Formula & Space group & System & experiment & Theory & Remark & Result \\
\hline
ZrTa2C & Cmmm & - & - & r2SCAN+rVV10 & - & cell volume per atom 16 Å3/atom \\
PmS2 (promethium sulfide) & P21/c, no. 14 & - & - & r2SCAN & 4f moments left out & magnetic moment 0.0 μ_B/atom \\
ZrAl3-type TlPd3 & - & - & - & r2SCAN & - & shear modulus 46 GPa; Young's modulus (Y) 126 GPa \\
MgTlAs (magnesium thallium arsenide) & P4/nmm, no. 129 & - & - & optB86b-vdW & - & volumetric mass density 6.66 g/cm³ \\
Sc5As2Se & Pnma, no. 62 & - & - & r2SCAN & - & surface energy of the most stable facet and termination 0.93 J/m2 \\
Ba2Rh2Pb & C2/c & - & - & r2SCAN & - & average energy of a set of vacancies 1.20 eV \\
Zn8Fe4SbO32P7 & P1, no. 1 & - & - & r2SCANh & - & cell volume per atom 12 Å3/atom \\
Sr2Ta2O7 & Cmcm & - & band gap 4.6 eV & HSE06 & - & computed Eg 4.5 eV \\
zincospiroffite (Zn2Te3O8) & - & - & - & DD-r2SCANH with spin-orbit coupling & - & offset of the lowest direct gap above the band gap computed with DD-r²SCANH 0.00 eV \\
Zn2SiO4-III & Pnma, no. 62 & - & - & r2SCAN & - & formation energy of a surface O vacancy 4.21 eV \\
Mg2VRh5B2 (magnesium vanadium rhodium boride) & P4/mbm, no. 127 & - & - & r2SCAN+rVV10 & - & cell volume per atom 13 Å3/atom \\
AlAgSi3O8 & P-1, no. 2 & - & - & r2SCAN & - & shear modulus 29 GPa; Young's modulus (Y) 76 GPa \\
Hf2La2O7 pyrochlore & - & Ag in an interstitial position & - & r2SCAN, against HSE06's band edges & - & donor ionization energy 1.35 eV; acceptor ionization energy ΔEA from the valence band edge 4.64 eV; depth of the deepest CTL from the closest band edge 1.35 eV \\
Nd2O2S & P-3m1, no. 164 & - & density 6.47 g/cm³ (X-ray) & HSE06 & - & volumetric mass density 6.31 g/cm³; energy above the convex hull of competing phases -119 meV per atom \\
ordered Mg0.8Cd0.2Se & P3m1, no. 156 & - & - & PBEsol-1/2 & - & PBEsol-1/2 band gap indirectness (E_dir − Eg) 0.00 eV \\
CrAsO4 & I41md, no. 109 & - & - & r2SCAN+U & - & shear modulus 122 GPa; Young's modulus (Y) 309 GPa \\